Calculated properties

* 3R-In2ZnS4, Sb_S (next to 3 In), doped with 25% antimony: DFT-HSE06 (remark: doubtful: a missing or small moment may come from starting with too little spin, or none) calculated HOMO-LUMO energy gap ΔEHL 0.000 eV, net spin magnetic moment per cell 0.000 μ_B, largest atomic spin magnetic moment 0.000 μ_B
* CdMnPI (space group P3m1, No. 156), (11-20) slab, t_film = 5.9 Å: DFT-PBE (remark: doubtful: the cells may differ in a second way, such as a distortion that only some of them made, so their differences needn't come from the stated change) surface formation energy 0.1 J m-2
* YIn2AlO6 (space group R3), neutral O vacancy (site 2 of 2), 40-atom cell, from the pure elements: RPBE (remark: doubtful: it includes the strain energy of another functional's geometry) ΔEf 4.1 eV
* Mo2WTaSe8 (space group Pmm2, No. 25), neutral Mo_i, supercell size: 24 atoms: PBE+D3(BJ) maximum change in position of a host atom 0.226 Å
* NaO3 (space group I4/mcm, No. 140): SevenNet-l3i5 (machine-learned potential) cell volume per atom 13 Å³ per atom; vs experiment: NaO3 (Imm2): volume = 13.33 Å³/atom (diffraction)
* TaW2Mo2N5 (space group P-6m2), Nb substituting for W, 1 in 8: DFT-PBE cell parameter a 2.895 Å, c-axis lattice parameter 14.38 Å, mean dopant–neighbour distance over the 6 closest atoms 2.214 Å, change in average atomic volume 0.260 %
* TiS2 (space group I-42d, No. 122), (110) slab, t_film = 7.6 Å: PET-OMat-S (machine-learned potential) (remark: doubtful: the cells may differ in a second way, such as a distortion that only some of them made, so their differences needn't come from the stated change) surface formation energy -0.1 J m-2
* rocksalt BiLu, (001) slab, t_film = 15.3 Å: DFT (LDA) (remark: doubtful: it includes the strain energy of another functional's geometry) surface formation energy 0.7 J m-2
* scheelite-type ReAgO4, (001) slab, t_film = 5.7 Å: DFT-r2SCAN average nearest-neighbour interatomic distance 1.861 Å, film thickness (nucleus to nucleus) 4.940 Å, shortest interatomic distance d_min 1.731 Å
* CdCl2 (space group R-3m), neutral Cd vacancy, 48-atom cell, Cd-rich: r2SCAN+D3(BJ)-ATM (remark: doubtful: it includes the strain energy of another functional's geometry) ΔEf 6.4 eV
* TaScGe4 (space group F222, No. 22), (110) slab, t_film = 4.4 Å: DFT-PBEsol average nearest-neighbour interatomic distance 2.668 Å, film thickness (nucleus to nucleus) 2.898 Å, shortest interatomic distance d_min 2.494 Å
* MoWAl (space group I4mm, No. 107), (100) slab, t_film = 4.8 Å: DFT-r2SCAN surface formation energy 3.1 J m-2
* PtTaSe4 (space group P-3m1, No. 164), neutral Ta_i, supercell size: 24 atoms, reference: pure elements: rev-vdW-DF2 ΔEf 0.2 eV
* CoZr2P (space group P2_1/m, No. 11), (010) slab, t_film = 5.5 Å: RPBE (remark: doubtful: it includes the strain energy of another functional's geometry) surface formation energy 1.9 J m-2
* ZrHf3P4I4 (space group P3m1, No. 156): PBE+D3(BJ) (remark: doubtful) electron band mass 0.55 mₑ
* ZnMgSe2 (space group P4/mmm, No. 123), (110) slab, t_film = 10.9 Å: DFT-PBE (remark: doubtful) electronic DOS in a window of about ±0.2 eV centered on the Fermi energy 0.067 states/eV per atom
* AlBN2 (space group P3m1, No. 156), (11-20) slab, t_film = 7.1 Å: DFT (LDA) (remark: doubtful: it includes the strain energy of another functional's geometry) surface formation energy 1.3 J m-2
* YScTa2O8 (space group P2), neutral Li interstitial, 24-atom cell, from the pure elements: MACE-MPA-0 (machine-learned potential) ΔEf -0.3 eV
* RuTiSn2Ba4O12 (space group I4/mmm, No. 139): DFT-PBEsol cell volume per atom 13 Å³ per atom
* Al2SeS (space group Pmn2_1, No. 31), (100) slab, t_film = 9.4 Å: DFT (LDA) conduction band minimum below the vacuum level 4.4 eV
* Ge2SSe (space group P2_1/m, No. 11), nanosheet, 1-layer-thick film: HSE06@PBE ionization potential 4.8 eV; vs experiment: Ge2SSe (alloy, Pnma): ionisation energy = 5.6 eV (XPS)
* Cd3Zn2MgO6 (space group P3m1, No. 156): DFT-r2SCAN (remark: doubtful: it includes the strain energy of another functional's geometry) formation energy per atom -1.6 eV atom⁻¹
* cubic V3Si, neutral vanadium antisite on the Si site, supercell size: 32 atoms: DFT-r2SCAN average outward breathing displacement of the defect's nearest neighbours 0.015 Å, maximum change in position of a host atom 0.018 Å
* GeSi4 (space group Cm): DFT-PBE cell parameter a 6.774 Å, length of lattice vector b 3.912 Å, c-axis lattice parameter 16.09 Å